Simulation summary

[DD-RSH-CAM] O3-NaScO2 in R-3m, rhombohedral, strained +6.75% in shear between [0001] and [1-100]: calculated minimum vertical band gap = 8.092 eV, optical transition energy (median) = 12.14 eV
[HISS] BaZrN2 in R-3m, rhombohedral (remark: without LO-TO splitting): top zone-centre optical mode = 617 1/cm
[MACE-MPA-0 (machine-learned potential)] V7Pt in I4/mmm, tetragonal: frequency of the lowest Γ-point optical mode (negative values denote imaginary frequencies) = 123.5 1/cm
[BEEF-vdW] TlVF8 in Amm2, orthorhombic, uniaxial [001] strain of +2%, laterally clamped: calculated minimum vertical band gap = 2.219 eV
[MS1] Nb6Fe7 mu phase: total magnetic moment per atom = 0.71 μB per atom
[DFT (r2SCAN)] CeNi2P2 in I4/mmm, tetragonal, -0.8% equibiaxial strain in (100) (remark: doubtful: the average over energy may be far from the value at the Fermi level itself, and can even change the other way): electronic density of states near the Fermi level (within about 0.2 eV) = 0.848 states/eV per atom
[SevenNet-0 (machine-learned potential)] Fe2MnPdNi4 in P4/mmm, tetragonal: bulk modulus B = 142 GPa
[rev-vdW-DF2] C6H5ClN2O2 in Pc, monoclinic, under 1.5 GPa pressure: calculated minimum vertical band gap = 1.502 eV
[PET-MAD-S 1.6 (machine-learned potential)] ordered Al1.5Ga2.5C3 in Pm, monoclinic: volume = 12.0 Å³ per atom
[DFT-PBEsol] Nb2Pt in P4/nmm, tetragonal: bulk modulus B = 215 GPa
[DFT-PBEsol] LaNiRhSn2 in P4/nmm, tetragonal: volume = 20.3 Å³ per atom
[rev-vdW-DF2] alpha-As2Te3, strained +3% in shear between [001] and [010] (remark: doubtful: the gap is so narrow that the bands may be inverted): directional harmonic mean hole mass ⟨1/mh*⟩⁻¹ = 0.117 m_0; vs experimental value: unstrained As2Te3 (C2/m): hole mass 0.5 m_e
[hybrid DFT (HSE06)] wurtzite MgTe, strained +5.4% in shear between [1-100] and [11-20]: CBM effective mass = 0.18 m_0
[HSE06@PBE] wurtzite GeC in P63mc, -0.75% biaxial strain in the (0001) plane: calculated minimum vertical band gap = 4.210 eV
[DFT (LDA)] CdMnS2 in Cm, -0.5% biaxial strain in the (100) plane: CBM effective mass = 1.22 m_0
[DFT-PBEsol] Pb3TaSn2O9 in P-3m1: volume = 13.8 Å³ per atom
[rev-vdW-DF2] GeAsSe in Pnna, orthorhombic, ε_[100] = +4.5%, uniaxial: calculated band-gap energy = 1.03 eV
[hybrid DFT (HSE06)] Ta4AlPb in I422, tetragonal: calculated band-gap energy = 0.00 eV
[mBEEF] Sr3Pd3Ga2Sn in Imm2, orthorhombic: electronic density of states near the Fermi level (within about 0.4 eV) = 0.453 states/eV per atom
[DFT (LDA)] ZrNi2In3 in P6/mmm, hexagonal: volume = 17.5 Å³ per atom
[TASK] Nb2Sn3S2Se8 in P3m1: electronic density of states near the Fermi level (within about 0.4 eV) = 0.281 states/eV per atom
[N12-SX] Hf4Se in Pm-3m: electronic density of states near the Fermi level (within about 0.2 eV) = 0.463 states/eV per atom
[DFT-PBEsol] Ta2HfGe3C6 in P3m1, trigonal: frequency of the lowest Γ-point optical mode (negative values denote imaginary frequencies) = 35.08 1/cm
[DFT (LDA)] ilmenite-type ZnSnO3: calculated band-gap energy = 1.32 eV; vs experimental value: optical gap 3.7 eV (at an unstated temperature, by optical absorption)